First-principles data

DFT-r2SCAN predicts that tetragonal Ga₂Pd₂Lu (I4/mmm) (on the lattice of LuPd2Si2) has an electrical resistivity at 300 K of 22.6 μΩ·cm.

DFT-r2SCAN gives Mo2Ru3Cu2Rh (Amm2) an electrical resistivity at 300 K of 26.5 μΩ·cm.

DFT-r2SCAN predicts that orthorhombic Zn₅Ag₃ (Cmmm) has an electrical resistivity at 300 K of 5.9 μΩ·cm.

DFT-PBEsol gives Sc3HfZn4 (P4/mmm) an electrical resistivity at 300 K of 43.5 μΩ·cm.

DFT-PBEsol gives hexagonal ZrHfCN (P6̄m2) an electrical resistivity at 300 K of 25.7 μΩ·cm.

DFT-r2SCAN gives VB3 (R-3m) (on the lattice of WB3) an electrical resistivity at 300 K of 47.1 μΩ·cm.

DFT-PBEsol predicts that trigonal BaSrZn₂SiSn (P3m1) has an electrical resistivity at 300 K of 69.2 μΩ·cm.

DFT-r2SCAN predicts that tetragonal CuNbBaAs₂ (I4̄m2) has an electrical resistivity at 300 K of 97.2 μΩ·cm.

DFT-r2SCAN predicts that TaGa2Al (I-4m2) (remark: doubtful) has an electrical resistivity at 300 K of 26.7 μΩ·cm.

DFT-PBEsol predicts that MoTaCN (P31m) has an electrical resistivity at 300 K of 33.1 μΩ·cm.

DFT-r2SCAN predicts that orthorhombic Al₉HfTa₂ (Fmmm) has an electrical resistivity at 300 K of 21.1 μΩ·cm.

DFT-r2SCAN gives orthorhombic Mo₂ZrC₂ (Immm) an electrical resistivity at 300 K of 32.0 μΩ·cm.

DFT-r2SCAN gives Nb5Cu (P4/mmm) an electrical resistivity at 300 K of 27.8 μΩ·cm.

DFT-r2SCAN predicts that hexagonal Zn₃Ta (P6̄m2) has an electrical resistivity at 300 K of 26.4 μΩ·cm.

DFT-PBEsol predicts that monoclinic WNbTaSi₆ (P2) has an electrical resistivity at 300 K of 40.5 μΩ·cm.

DFT-PBEsol gives PdAl (P213) an electrical resistivity at 300 K of 13.7 μΩ·cm.

DFT-PBEsol gives LaSc2Ga2 (I4/mmm) an electrical resistivity at 300 K of 46.9 μΩ·cm.

DFT-r2SCAN predicts that rhombohedral Pt₃Y₂Si (R3̄m) (on the lattice of Y2Rh3Si) has an electrical resistivity at 300 K of 20.4 μΩ·cm.

DFT-PBEsol gives TaWN2 (Cmc21) an electrical resistivity at 300 K of 25.1 μΩ·cm.

DFT-PBEsol gives rhombohedral Ir₃Sc₄ (R3̄m) an electrical resistivity at 300 K of 21.5 μΩ·cm.

DFT-PBEsol predicts that monoclinic divanadium hydride (V₂H) (C2/m) has an electrical resistivity at 300 K of 19.7 μΩ·cm.

DFT-PBEsol gives NbSb (P213) an electrical resistivity at 300 K of 85.2 μΩ·cm.

DFT-r2SCAN gives Mg2RhAu4 (I4/mmm) an electrical resistivity at 300 K of 12.9 μΩ·cm.

DFT-PBEsol gives ZrTiSi (Fmmm) an electrical resistivity at 300 K of 28.7 μΩ·cm.

DFT-PBEsol predicts that orthorhombic Cu₃Mo (Pmm2) has an electrical resistivity at 300 K of 36.0 μΩ·cm.

DFT-PBEsol predicts that cubic In₄Co (Pm3̄m) has an electrical resistivity at 300 K of 31.9 μΩ·cm.

DFT-r2SCAN gives La2AuO2 (I4/mmm) an electrical resistivity at 300 K of 26.7 μΩ·cm.

DFT-PBEsol gives tetragonal LaSiAl₃ (I4mm) an electrical resistivity at 300 K of 24.4 μΩ·cm.

DFT-PBEsol gives rhombohedral AlCu₂Y (R3̄m) an electrical resistivity at 300 K of 14.4 μΩ·cm.

DFT-r2SCAN predicts that hexagonal SnNi₃ (P6₃/mmc) has an electrical resistivity at 300 K of 11.6 μΩ·cm. When SnNi3 (P63/mmc) is measured, the resistivity is 6.5 μΩ cm (single crystal, 300 K, resistivity with current along c).

DFT-PBEsol gives SrAlSi (Cmcm) an electrical resistivity at 300 K of 29.6 μΩ·cm.

DFT-PBEsol predicts that monoclinic Ti₃VSi₂Ge₂ (Pm) (on the lattice of ZrTi3Si2Ge2) has an electrical resistivity at 300 K of 54.1 μΩ·cm.